Computed values

Q: What does r²SCAN give for Rh<sub>3</sub>Si<sub>2</sub>Sm (P6/mmm)?
A: The elastic shear modulus is 108 GPa and the Young modulus is 272 GPa.

Q: What does r²SCAN give for GdNi3ZnB (P6/mmm)?
A: The elastic shear modulus is 70 GPa and the Young modulus is 182 GPa.

Task: estimate the r²SCAN result for AgGdSe<sub>2</sub> (R-3m).
Answer: elastic shear modulus 17 GPa and Young modulus 46 GPa

Task: estimate the r²SCAN result for Zr3Mn4Ge4 (Immm).
Answer: elastic shear modulus 76 GPa and Young modulus 185 GPa

Q: What does r2SCAN+D4 give for As2Se6S (C2/m)?
A: The elastic shear modulus is 18 GPa and the Young modulus is 47 GPa.

Q: What does r2SCAN+U+rVV10 give for NiWO4 (P2/c)?
A: The elastic shear modulus is 78 GPa and the Young modulus is 204 GPa.

Q: What does PBEsol give for N<sub>6</sub>Ta<sub>5</sub> (P6<sub>3</sub>/mcm)?
A: The elastic shear modulus is 186 GPa and the Young modulus is 465 GPa.

Q: What does r2SCAN+rVV10 give for HgTeTl<sub>2</sub> (R-3m)?
A: The elastic shear modulus is 9 GPa and the Young modulus is 24 GPa.

Task: estimate the r²SCAN result for BaPb2Bi2 (R-3m).
Answer: elastic shear modulus 15 GPa and Young modulus 39 GPa

Task: estimate the r2SCAN+rVV10 result for Ba<sub>2</sub>H<sub>4</sub>Pd (Pnma).
Answer: elastic shear modulus 25 GPa and Young modulus 62 GPa

Q: What does r2SCAN+rVV10 give for Ga<sub>16</sub>In<sub>15</sub>RuSb<sub>32</sub> (C2)?
A: The elastic shear modulus is 24 GPa and the Young modulus is 62 GPa.

Task: estimate the r²SCAN result for eta2-AlCu.
Answer: elastic shear modulus 79 GPa and Young modulus 196 GPa
Experimentally, AlCu (C2/m) has a Young's modulus of 155 GPa.

Q: What does r²SCAN give for GaNbSi (Fdd2)?
A: The elastic shear modulus is 109 GPa and the Young modulus is 266 GPa.

Task: estimate the r²SCAN result for double perovskite Ba2ScNbO6 (Fm-3m).
Answer: elastic shear modulus 101 GPa and Young modulus 250 GPa

Task: estimate the r²SCAN result for CuLaOSe (P4/nmm).
Answer: elastic shear modulus 33 GPa and Young modulus 88 GPa

Task: estimate the PBEsol result for Hf<sub>5</sub>MgN<sub>6</sub> (C2/m).
Answer: elastic shear modulus 179 GPa and Young modulus 437 GPa